First-principles data

Q: What does vdW-DF-cx give for orthorhombic BaNi₂P₄?
A: The calculated bandgap energy is 0.00 eV.

Q: What does DFT-r2SCAN give for δ-tungsten mononitride (#187)?
A: The average volume per atom is 10.2 Å3/atom.
Measurements on WN (P-6m2) find a volume of 10.23 Å³/atom (diffraction).